Compound & Symmetry & Functional & Average volume per atom [Å3/atom] & experimental value \\
\hline
CsNpVBr6 & P312 & r2SCAN+U+rVV10 & 39.4 & - \\
monoclinic Pu$_3$CuLi$_4$Se$_8$ & C2/m & r2SCAN & 23.0 & - \\
orthorhombic Ag$_3$Br$_3$F & Cmcm & r2SCAN+rVV10 & 22.7 & - \\
monoclinic TaAlCaO$_5$ & P2$_1$/c & r2SCAN & 12.6 & volume 12.47 Å³/atom (170 K, diffraction) \\
Ca2CuO2I & R-3m & r2SCAN & 20.6 & - \\
triclinic AuHgNa$_2$Br$_6$ & P1 & r2SCAN+rVV10 & 29.5 & - \\
monoclinic InIr$_2$Mg$_8$ & Cm & r2SCAN & 19.3 & - \\
trigonal ordered Sr$_{0.5}$Ca$_{0.5}$CuZn & P-3m1 & r2SCAN & 22.0 & - \\
rhombohedral UDyPb$_2$S$_6$ & R3 & r2SCAN+rVV10 & 26.5 & - \\
Fe2P-type FeMnP & - & r2SCAN & 11.5 & - \\
C14H16F5N3O & P-1 & r2SCAN+rVV10 & 9.3 & - \\
monoclinic Ca$_3$Na$_2$I$_8$ & C2/m & r2SCAN+rVV10 & 39.1 & - \\
SrRuRhP2 & I-4m2 & r2SCAN & 18.6 & - \\
monoclinic Rh$_3$Ni$_2$V$_4$ & C2/m & r2SCAN & 12.8 & - \\
tetragonal Al$_2$Zr$_2$Sc & P4/mbm & r2SCAN & 20.8 & - \\
InGaSn4 & Immm & r2SCAN & 26.0 & - \\